Simulation summary

* zinc-blende InP in F-43m, (110) surface, 8.4 Å film: DFT-PBE ionization potential (IP) 5.24 eV; vs measured: ionisation energy = 5.69 eV ((110) face, photoelectric threshold)
* corundum-type In2O3(0001) in No. 167, thickness t = 9.8 Å: DFT-PBE ionization potential (IP) 6.40 eV; vs measured: In2O3 (Ia-3): ionisation energy = 8.15 eV